compound, space group, system, expt., functional, remark, result
tungsten disulphide (WS2), P63/mmc, -, volume 17.68 Å³/atom (diffraction), SevenNet-0+D3(BJ) (machine-learned potential), -, volume 17.4 Å³/atom
AlInN2, I-42d, -, -, LDA, -, lattice constant a 4.654 Å; lattice constant c 9.134 Å; density 5.700 g/cm³; mean distance to the nearest neighbour 1.949 Å; shortest distance between two atoms 1.888 Å
GeHfO8Ti2, P3, "N substitutional on O (N_{O}) (next to 1 Hf and 1 Ti), doped with 12.5% nitrogen", -, r²SCAN, -, net spin moment of the cell 1 μB
wurtzite gallium(III) arsenide, P63mc, "(10-10) facet, 14.1 Å thick", GaAs (F-43m): ionisation energy 5.5 eV (photoemission threshold), PBE, -, ionization energy 4.89 eV
GeN4Si2, Cc, "B substitutional on Si (B_{Si}) (site 2 of 2), 1-in-8 replacement", -, PBEsol, -, largest spin moment on one atom 0.089 μB
AlAs2Ga2P, P3m1, "(11-20) facet, 6.0 Å thick", -, PBE+D3(BJ), -, computed band gap 0.43 eV
LaMnSi2, Cmcm, "(001) facet, 4.0 Å thick", -, SevenNet-l3i5 (machine-learned potential), -, surface energy 1.36 J/m2
PtNi2Si6, P-3m1, "(11-20) surface, 5.9 Å film", -, r²SCAN, -, density of states within about 0.2 eV of the Fermi level 0.495 states/eV per atom
β-zirconium monosilicide, -, "(001) facet, 13.2 Å thick", -, LDA, -, work function 3.84 eV
iron(II) chloride (FeCl2), P42/mnm, "(100) facet, 14.8 Å thick", -, PBE, not the ground state; doubtful, density of states within about 0.2 eV of the Fermi level 0.995 states/eV per atom
zinc-blende ZnTe, -, "(110) facet, 8.5 Å thick", "ZnTe (cubic, F-43m): electron affinity 3.5 eV", HSE06@PBE, -, electron affinity 2.87 eV
C2HfZr, R-3m, -, -, PBEsol, -, lattice constant a 3.280 Å; lattice constant c 16.07 Å; density 9.776 g/cm³; mean distance to the nearest neighbour 2.313 Å; shortest distance between two atoms 2.308 Å
beta-AlGaO3, -, -, -, PBE, doubtful: it includes the strain energy of another functional's geometry, energy of mixing from Ga2O3 and Al2O3 in the C2/m structure -6.401 meV/atom
LaNiSi, I41md, "(100) surface, 6.3 Å film", "bulk LaNiSi (I41md): band gap 0 eV (a metal, no gap)", PBE, -, computed band gap 0.00 eV
C15 Ir2Y, Fd-3m, "neutral vacancy on the Y sublattice (V_{Y}), Ir-rich environment, 24 atoms per supercell", -, PBEsol, -, defect formation energy 1.49 eV
NbSe4W, Pmma, -, -, GFN1-xTB (tight binding), -, density of states within about 0.4 eV of the Fermi level 0.640 states/eV per atom
Si2CGe, P3m1, "neutral Li interstitial, 32-atom cell", -, PBE, -, largest shift of a host atom 0.192 Å
HfTiO4, P21/m, "(010) surface, 5.5 Å film", "HfTiO4 (orthorhombic, Pbcn): optical gap 3.42 eV (film, as deposited, indirect allowed transition, XPS Hf:Ti 0.48:0.52, optical absorption)", PBE, -, computed band gap 3.62 eV
fluorite calcium difluoride, -, -, "a = 5.45 Å, density 3.18 g/cm³ (cubic, 293 K)", r²SCAN, -, lattice constant a 5.439 Å; density 3.223 g/cm³; mean distance to the nearest neighbour 2.355 Å; shortest distance between two atoms 2.355 Å
SSe3Sn2, Pm, -, -, PBE+D3(BJ), -, lattice constant a 5.961 Å; lattice constant b 3.800 Å; lattice constant c 6.572 Å; density 5.649 g/cm³; mean distance to the nearest neighbour 2.667 Å; β of the conventional cell 90.02 °
zinc-blende gallium bismide, -, "(110) facet, 9.0 Å thick", -, PBE, -, ionization energy 3.98 eV
HfSeTe, P3m1, "isolated sheet, 3L", -, PBE+D3(BJ), -, mean distance to the nearest neighbour 2.734 Å; height between the outermost atoms 16.14 Å; mean spacing of the layers 6.381 Å
P2Sb, P21/m, "isolated sheet, 1 ML", -, LDA, -, density of states within about 0.2 eV of the Fermi level 0.300 states/eV per atom
AuLa2Pt3Sn4, Amm2, -, -, LDA, -, density of states within about 0.4 eV of the Fermi level 0.493 states/eV per atom